DFT results

Q: What does r2SCAN give for LiAg2Ge (Fm-3m)?
A: The calculated electronic band gap is 0.00 eV.

Q: What does LDA give for Zr2GeSiO8 (I-4)?
A: The V/N is 9.9 Å3/atom.

Task: estimate the PET-OMat-S (machine-learned potential) result for BiSbSeTe2 (Imm2) (remark: without LO-TO splitting).
Answer: highest optical phonon frequency at Γ 148 cm⁻¹

Task: estimate the PBE result for W3MoS8 (Imm2) (+2% biaxial strain in the (010) plane).
Answer: calculated electronic band gap 0.67 eV
When Mo0.25W0.75S2 (alloy, P63/mmc) is measured, the band gap is 2.27 eV (1 layer, 300 K, scanning tunnelling spectroscopy).